Simulation summary

DFT (LDA) predicts that orthorhombic CoWP in Pnma (compare: mixture) has a V_LDA of 11.62 Å^3/atom and a LDA formation energy of -0.602 eV/atom.
DFT (LDA) gives ScRu4B4 in I41/acd (compare: mixture) a V_LDA of 10.80 Å^3/atom and a LDA formation energy of -0.474 eV/atom.
DFT (LDA) gives Nd6Cu16Al7 in Fm-3m (compare: mixture) (remark: 4f levels left out) a V_LDA of 15.86 Å^3/atom and a LDA formation energy of -0.306 eV/atom.
DFT (LDA) gives orthorhombic Al3Ba in Cmcm (compare: mixture) a V_LDA of 24.58 Å^3/atom and a LDA formation energy of -0.243 eV/atom.
DFT (LDA) predicts that Gd2Pt in Pnma (compare: elements) has a V_LDA of 23.74 Å^3/atom, a LDA formation energy of -0.878 eV/atom and a highest LDA on-site magnetic moment of 6.96 μB. In the lab, it shows a volume of 25.52 Å³/atom (diffraction).
DFT (LDA) predicts that orthorhombic KVO4H2 in Fdd2 (compare: mixture) has a V_LDA of 12.20 Å^3/atom and a LDA formation energy of -2.086 eV/atom.
DFT (LDA) gives cubic MgO2 (compare: mixture) a V_LDA of 9.07 Å^3/atom and a LDA formation energy of -2.038 eV/atom. Measurements on it find a formation enthalpy of -148.9 kcal/mol (298 K).
DFT (LDA) predicts that monoclinic VOF3 in Cc (compare: structure) has a V_LDA of 11.38 Å^3/atom and a LDA formation energy of -2.819 eV/atom. Measurements on VOF3 (P21/c) find a volume of 13.02 Å³/atom (183 K, diffraction).
DFT (LDA) predicts that monoclinic BaO2H2 in C2 (compare: structure) has a V_LDA of 12.34 Å^3/atom and a LDA formation energy of -2.061 eV/atom. In the lab, BaO2H2 (phase not stated) shows a formation enthalpy of -944.7 kJ/mol, or -1.958 eV/atom (298 K). In the lab, BaO2H2 (P21/c) shows a volume of 12.44 Å³/atom (200 K, diffraction).
DFT (LDA) gives orthorhombic TiGeSb in Pnma (compare: structure) a V_LDA of 18.00 Å^3/atom and a LDA formation energy of -0.479 eV/atom. Experimentally, TiGeSb (P4/nmm) has a volume of 18.76 Å³/atom (295 K, diffraction).
DFT (LDA) gives tetragonal Nb8Ba3O13 in I4/mmm (compare: mixture) a V_LDA of 13.28 Å^3/atom and a LDA formation energy of -2.803 eV/atom.
DFT (LDA) predicts that monoclinic Cu12La7Sr5O36 in C2 (compare: mixture) has a V_LDA of 10.75 Å^3/atom and a LDA formation energy of -2.099 eV/atom.
DFT (LDA) predicts that B20 GaPt (compare: structure) has a V_LDA of 14.39 Å^3/atom and a LDA formation energy of -0.665 eV/atom. In experiments on it, the formation enthalpy is -114.6 kJ/mol (298 K, direct synthesis calorimetry).
DFT (LDA) gives trigonal TiInAsO6 in P312 (compare: mixture) a V_LDA of 10.54 Å^3/atom and a LDA formation energy of -2.254 eV/atom.
DFT (LDA) predicts that ZrIr2 in Fd-3m (compare: structure) has a V_LDA of 16.24 Å^3/atom and a LDA formation energy of -0.685 eV/atom. As measured, it has a volume of 16.61 Å³/atom (diffraction).
DFT (LDA) gives CaBe2Ge2-type Ir2YSi2 (compare: structure) a V_LDA of 16.05 Å^3/atom and a LDA formation energy of -1.113 eV/atom. Experimentally, it has a volume of 16.12 Å³/atom (293 K, diffraction).
DFT (LDA) gives hexagonal W2CO2 in P6_3/mmc (compare: mixture) a V_LDA of 10.81 Å^3/atom and a LDA formation energy of -1.462 eV/atom.
DFT (LDA) predicts that cubic CuPt in Pm-3m (compare: structure) has a V_LDA of 12.83 Å^3/atom and a LDA formation energy of -0.087 eV/atom.